Calculated properties

We ran HSE06 on C40 WSi2 (-4.5% biaxial strain in the (0001) plane, other dimensions held) and found that its computed smallest direct gap is 1.214 eV.
We ran r2SCAN on ScPb2TaO6 [Amm2] (+2% biaxial strain in the (001) plane, other dimensions held) and found that its computed smallest direct gap is 3.422 eV.
When Al2PAs [P3m1] (+1.5% biaxial strain in the (0001) plane, other dimensions held) is calculated with PBEsol, the computed smallest direct gap is 1.949 eV.
When KInPI [R3m, no. 160] is calculated with HSE06@PBE, the computed smallest direct gap is 1.869 eV.
We ran PBE on a 2D form of SnS2 and found that its computed smallest direct gap is 1.806 eV.
We ran HSE06@PBE on MgBa2TeO6 [Fm-3m] (on the lattice of MgPb2TeO6) and found that its computed smallest direct gap is 3.857 eV.
When rock-salt LiBr is calculated with GW (G₀W₀@PBE), the computed smallest direct gap is 7.441 eV. As measured, it has an optical gap of 7.2 eV (lowest absorption peak).
We ran HSE06@PBE on HfZrSi2O8 [I-4m2, no. 119] (+3% uniaxial strain along [001], other dimensions held) and found that its computed smallest direct gap is 7.058 eV.
We ran PBEsol+D3(BJ) on MgCdZn2Se4 [Cm] and found that its computed smallest direct gap is 1.198 eV.
When InGa2Al2As5 [Cm, no. 8] (+2% uniaxial strain along [010]) is calculated with LDA, the computed smallest direct gap is 0.310 eV.
When Hf3SnO8 [P4/mmm, no. 123] is calculated with HSE06@PBE, the computed smallest direct gap is 3.174 eV.
We ran LDA on ScYAl2O6 [R32] (at 1.5 GPa) and found that its computed smallest direct gap is 4.021 eV.
We ran HSEsol on CHf3O8 [R3m] and found that its computed smallest direct gap is 5.092 eV.
When Li2TiWO6 [P4/m, no. 83] is calculated with revPBE, the computed smallest direct gap is 1.825 eV.
When ZnCr2O4 [I41/amd] is calculated with TASK, the computed smallest direct gap is 2.252 eV.
When AlSb (+4.5% biaxial strain in the (111) plane, other dimensions held) is calculated with GW (G₀W₀@PBE), the computed smallest direct gap is 1.214 eV. When unstrained AlSb (zincblende, F-43m) is measured, the smallest direct gap is 2.22 eV.
When Ca2ZrSnO6 [P4/mmm] is calculated with HSE06@PBE, the computed smallest direct gap is 4.913 eV.
We ran GW (G₀W₀@PBE) on BN [Fmm2, no. 42] (+1.2% biaxial strain in the (010) plane) and found that its computed smallest direct gap is 6.096 eV. In experiments on BN (hexagonal (h-BN), P63/mmc), the smallest direct gap is 6.4 eV (film, 300 K, photocurrent spectroscopy).
When TiSnS4 [P-3m1] (+1.2% biaxial strain in the (0001) plane) is calculated with LDA (remark: doubtful: the gap is so narrow that the bands may be crossed or inverted), the computed smallest direct gap is 0.340 eV.
We ran PBE on a 2D form of PtSe2 and found that its computed smallest direct gap is 1.513 eV.
When W2SSe3 [P2/m, no. 10] (+2% biaxial strain in the (001) plane) is calculated with LDA, the computed smallest direct gap is 1.217 eV.
When InY2AlN4 [P3m1, no. 156] (+1% biaxial strain in the (0001) plane, other dimensions held) is calculated with HSE06@PBE, the computed smallest direct gap is 1.992 eV.
We ran HSE06@PBE on SnGe3O8 [P2, no. 3] (+2% uniaxial strain along [001]) and found that its computed smallest direct gap is 3.176 eV.
When tetragonal ZrO2 (-1% biaxial strain in the (110) plane) is calculated with HSE06@PBE, the computed smallest direct gap is 6.132 eV. Experiment gives ZrO2 (tetragonal, P42/nmc) a smallest direct gap of 5.87 eV (film, nanostructure, 5 nm layers in Al2O3 nanolaminate, Al2O3 absorption subtracted, optical transmission and reflection).